Calculated properties

Ti-Mo compound TiMo (Cmmm, orthorhombic), uniaxial strain ∥ [010]: -1.6% by SevenNet-l3i5 (machine-learned potential) => E_strained − E_unstrained 1.695 meV/atom, applied uniaxial stress (σ > 0 for tension) -2.079 GPa
SnO2 (tin oxide) (P3_221, trigonal) by DFT (PBE) => volume 18.3 Å3/atom; vs measured: SnO2 (P42/mnm): volume = 11.97 Å³/atom (diffraction)
Ti-Co-Al compound TiCo2Al3 (P-3m1, trigonal) by MACE-MPA-0 (machine-learned potential) => heat of formation -0.21 eV per atom
Zr3TiSe8 (zirconium titanium selenide) (Amm2, orthorhombic) by DFT-LDA (remark: doubtful: it includes the strain energy of another functional's geometry) => heat of formation -1.10 eV per atom
YScN2 (yttrium scandium nitride) (P-1, triclinic) by PET-MAD-S 1.6+D3(BJ) (machine-learned potential) => heat of formation -2.12 eV per atom
AgCu7O4 (silver copper oxide) (P2/m, monoclinic) by WC => volume 13.0 Å3/atom
SnBi2Te4 (tin bismuth telluride), sheet by DFT (PBEsol) => valence band maximum below the vacuum level 5.09 eV
NbMoO5 (Amm2), -0.5% uniaxial strain along [001] by DFT (PBE) => volume 13.8 Å3/atom